DFT results

* indium gallium aluminum nitride (InGaAlN3) (Imm2), +1.2% biaxial strain in the (001) plane: HSE06@PBE computed smallest direct gap 2.303 eV
* ordered PtS0.75SeTe0.25 (Pm): rVV10 (remark: doubtful: the gap is so narrow that the bands may be crossed or inverted) computed smallest direct gap 0.327 eV
* barium palladium oxide (Ba2PdO3) (Immm), +1.5% biaxial strain in the (001) plane: r2SCAN computed smallest direct gap 0.632 eV
* β-silicon tetrabromide, at 1.5 GPa: PBE0@PBE computed smallest direct gap 6.226 eV
* gallium aluminum phosphide (GaAl6P7) (Cm), -3% biaxial strain in the (010) plane: PBE0 computed smallest direct gap 2.847 eV
* rock-salt zinc oxide, -0.8% biaxial strain in the (001) plane: HSE06@PBE computed smallest direct gap 3.808 eV; vs experiment: unstrained ZnO (wurtzite, P63mc): band gap = 3.2 eV
* alpha-quartz silica, -1% biaxial strain in the (0001) plane: PBE computed smallest direct gap 5.930 eV; vs experiment: unstrained SiO2 (P42/mnm): optical gap = 8.75 eV (single crystal, 290 K, optical absorption threshold)
* ZrSn2GeSi2N8 (Pm), -1.5% uniaxial strain along [001]: PBE computed smallest direct gap 1.394 eV